DFT results

* Co1 Mo1 O6 Te1 (space group No. 18): r²SCAN+rVV10 average volume per atom 12.8 A^3/atom; vs measured: volume = 13.04 Å³/atom (298 K, diffraction)
* cotunnite SrF2: r2SCAN meta-GGA average volume per atom 14.7 A^3/atom; vs measured: SrF2 (Fm-3m): volume = 16.26 Å³/atom (diffraction)
* CaTiGe3O9 (space group P-6c2): r²SCAN+rVV10 average volume per atom 13.5 A^3/atom
* orthorhombic GeS: r2SCAN meta-GGA average volume per atom 22.1 A^3/atom; vs measured: volume = 20.54 Å³/atom (diffraction)